Simulation summary

crystal	space group	system	theory	remark	result	experiment
NiRhAl₂ intermetallic	P4/mmm	-	r²SCAN	-	density of states within about 0.2 eV of the Fermi level 0.405 states/eV per atom; mean Fermi velocity 4.907 10⁵ m/s	-
B2 CuZn	-	-	PBE	-	density of states within about 0.2 eV of the Fermi level 0.244 states/eV per atom; mean Fermi velocity 12.91 10⁵ m/s; Drude plasma energy (mean over directions) 9.763 eV; resistivity times mean free path, ρλ (mean over directions) 7.029 10⁻¹⁶ Ω m²	-
O3-lithium cobalt oxide	-	(0001) plane strained biaxially by +1.5%, remaining dimensions unchanged	PET-OMAD-S (machine-learned potential)	without LO-TO splitting	top optical phonon 581 cm-1	unstrained LiCoO2 (R-3m): highest zone-centre phonon = 594 cm⁻¹ (powder, Raman mapping)
MgZnO₂ (magnesium zinc oxide)	P4̄m2	biaxially strained by -2% in the (100) plane	PBEsol	-	hole mass (harmonic mean over directions) 0.829 m_e; shear modulus (Hill average) 39.45 GPa; Young's modulus (Hill average) 108.4 GPa; energy relative to the unstrained cell 6.916 meV/atom; mean in-plane stress, positive in tension -4.192 GPa	-
WMoCSi	P3m1	-	PBE	-	density of states within about 0.2 eV of the Fermi level 0.345 states/eV per atom; mean Fermi velocity 4.417 10⁵ m/s	-
magnesite (MgCO3)	R-3c	-	optB88-vdW	-	volume 9.6 Å³/atom	volume = 9.32 Å³/atom (diffraction)
MgAgAs-type LuNiSb	-	-	PBEsol	-	shear modulus (Hill average) 67.70 GPa; Young's modulus (Hill average) 167.9 GPa; elastic constant C11 212.3 GPa; elastic constant C12 55.18 GPa; elastic constant C44 61.29 GPa	-
Sc₂InYN₄ (scandium indium yttrium nitride)	Cmmm	-	PBEsol	-	energy of formation -1.42 eV/atom	-
TaWMo₂ intermetallic	P2/m	-	PBEsol	-	energy of formation -0.09 eV/atom	-
AlB2-type YB2	P6/mmm	at 4 GPa	PET-OMAD-S (machine-learned potential)	-	shear modulus (Hill average) 146.4 GPa; Young's modulus (Hill average) 340.6 GPa; elastic constant C11 357.4 GPa; elastic constant C12 68.99 GPa; elastic constant C13 84.78 GPa; elastic constant C33 325.2 GPa	-
rocksalt strontium sulfide	-	-	optB86b-vdW	-	mean electron mass 0.41 m_e	-
cubic boron arsenide	F4̄3m	biaxially strained by -0.8% in the (111) plane	PET-OMat-S (machine-learned potential)	-	volume 13.8 Å³/atom	unstrained BAs (F-43m): volume = 13.63 Å³/atom (diffraction)
aluminum	-	-	EAM (force field)	-	volume 16.6 Å³/atom	volume = 16.60 Å³/atom (diffraction)
NaCl-type zinc selenide	-	-	rSCAN	doubtful	density of states within about 0.2 eV of the Fermi level 0.184 states/eV per atom	-
NaZnAs (sodium zinc arsenide)	P4/nmm	biaxially strained by -0.75% in the (001) plane	HSE06@PBE	-	calculated smallest direct gap 1.230 eV	-
PbAs₂O₆	P3̄1m	-	PBEsol	-	lowest optical phonon at the zone centre (negative if imaginary) 84.76 cm⁻¹	-
B2 TiRu	-	-	SevenNet-0 (machine-learned potential)	-	volume 14.7 Å³/atom	volume = 14.42 Å³/atom (diffraction)
half-Heusler YNiSb	-	-	HSEsol	-	calculated band gap 0.47 eV	-
Nb₃ZrN₄ (niobium zirconium nitride)	P6̄m2	-	PBEsol	-	bulk modulus 320 GPa	-
B1 yttrium monosulfide	-	P = 1.5 GPa	PBEsol	without LO-TO splitting	top optical phonon 308 cm-1	-
TaZrC₂ (tantalum zirconium carbide)	P4̄m2	-	PBE	-	volume 15.2 Å³/atom	-
ZrVN (zirconium vanadium nitride)	P4/nmm	-	PET-OMAD-S (machine-learned potential)	-	shear modulus (Hill average) 122.8 GPa; Young's modulus (Hill average) 307.8 GPa; elastic constant C11 360.1 GPa; elastic constant C12 167.8 GPa; elastic constant C13 107.3 GPa; elastic constant C33 387.0 GPa	-
CoOsAl2	P4/mmm	-	PET-OMAD-S (machine-learned potential)	-	shear modulus (Hill average) 118.9 GPa; Young's modulus (Hill average) 299.8 GPa; highest zone-centre vibration of the computed cell 423.3 cm⁻¹; energy of mixing from OsAl and CoAl in the Pm-3m structure 5.116 meV/atom; Poisson's ratio (Hill average) 0.261; longitudinal speed of sound in a polycrystal 6.035 km/s	-
GaIn2P3	P3m1	-	PET-OMAD-S (machine-learned potential)	without LO-TO splitting	top optical phonon 350 cm-1	-